Calculations on gallium-site tin (site 2 of 2) in Ga3AlAs2Sb2 in C2 (1 in 12) with DFT-r2SCAN yield a lattice constant a of 13.23 Å, a lattice constant b of 5.964 Å, a lattice constant c of 5.962 Å, a mean distance from the doped site to its 4 nearest neighbours of 2.749 Å and a change in volume per atom of 2.389 %.
With DFT-r2SCAN, we obtain for silicon-site aluminum (next to 1 Ir, 4 Ni and 4 Pd) in IrPdNi2Si2 in P4mm (1 in 8) a lattice constant a of 3.494 Å, a lattice constant c of 6.102 Å, a mean distance from the doped site to its 9 nearest neighbours of 2.474 Å and a change in volume per atom of 0.636 %.
With DFT-r2SCAN, we obtain for Br substituting for S (site 2 of 2) in Y6As2PS3 in P-1 (1 in 9) a lattice constant a of 4.018 Å, a lattice constant b of 8.022 Å, a lattice constant c of 8.974 Å, a mean distance from the doped site to its 6 nearest neighbours of 2.993 Å and a change in volume per atom of 0.997 %.
With DFT-r2SCAN, we obtain for phosphorus-site selenium (next to 2 Ga and 2 In) in In3Ga2P2As3 in Cm (1 in 6) a lattice constant a of 13.75 Å, a lattice constant b of 4.180 Å, a lattice constant c of 10.18 Å, a mean distance from the doped site to its 4 nearest neighbours of 2.671 Å and a change in volume per atom of 2.020 %.
With DFT-r2SCAN, we obtain for zinc-site gold in Cu3Zn in P63/mmc (1 in 6) a lattice constant a of 5.160 Å, a lattice constant c of 4.213 Å, a mean distance from the doped site to its 12 nearest neighbours of 2.626 Å and a change in volume per atom of 1.739 %.
With DFT-r2SCAN, we obtain for Zr3Fe2Ir in P4/mmm a lattice constant a of 3.219 Å, a lattice constant c of 9.796 Å, a density of 9.446 g/cm³, a mean distance to the nearest neighbour of 2.771 Å and a shortest distance between two atoms of 2.741 Å.
With DFT-r2SCAN, we obtain for Pd5CuSn2 in Pbam a lattice constant a of 5.605 Å, a lattice constant b of 11.15 Å and a lattice constant c of 4.019 Å.
With DFT-r2SCAN, we obtain for Hf substituting for Nb in Nb4N5 in I4/m (6.25% Hf) a lattice constant a of 6.906 Å, a lattice constant c of 4.278 Å, a mean distance from the doped site to its 6 nearest neighbours of 2.173 Å and a change in volume per atom of 0.737 %.
Calculations on HCuOF in P21/c with DFT-HSE06 yield a lattice constant a of 5.088 Å, a lattice constant b of 6.427 Å and a lattice constant c of 5.333 Å.
Calculations on Zr3SnN in Cmcm with DFT-r2SCAN yield a lattice constant a of 3.479 Å, a lattice constant b of 11.75 Å, a lattice constant c of 8.983 Å, a density of 7.352 g/cm³, a mean distance to the nearest neighbour of 2.426 Å and a shortest distance between two atoms of 2.286 Å.
Calculations on Cs2ScCl5 in P4/mmm with DFT-r2SCAN yield a lattice constant a of 7.498 Å and a lattice constant c of 5.047 Å.
Calculations on Sb substituting for Se (site 6 of 6) in Ga3AlSe3S in P3m1 (1 in 18) with r²SCAN+D3(BJ) yield a lattice constant a of 3.731 Å, a lattice constant c of 31.76 Å, a mean distance from the doped site to its 3 nearest neighbours of 2.572 Å and a change in volume per atom of 0.414 %.
Calculations on niobium-site titanium (next to 8 Nb) in Nb3Ru in Fm-3m (1 in 24) with DFT-r2SCAN yield a lattice constant a of 6.425 Å, a mean distance from the doped site to its 8 nearest neighbours of 2.792 Å and a change in volume per atom of -0.289 %.
With DFT-r2SCAN, we obtain for ordered In0.4Al0.6P in I-4m2 a lattice constant a of 3.988 Å and a lattice constant c of 28.30 Å.
When Ta5Ga3 (I4/mcm) is measured, a = 10.22, c = 5.112 Å (single crystal, 293 K, single-crystal X-ray diffraction). With DFT-r2SCAN, we obtain for Ta5Ga3 in I4/mcm a lattice constant a of 10.21 Å, a lattice constant c of 5.098 Å, a density of 13.94 g/cm³, a mean distance to the nearest neighbour of 2.666 Å and a shortest distance between two atoms of 2.549 Å.
With DFT-r2SCAN, we obtain for a cobalt substitutional in body-centered cubic vanadium (3.12% Co) a lattice constant a of 2.972 Å, a mean distance from the doped site to its 8 nearest neighbours of 2.550 Å and a change in volume per atom of -1.030 %.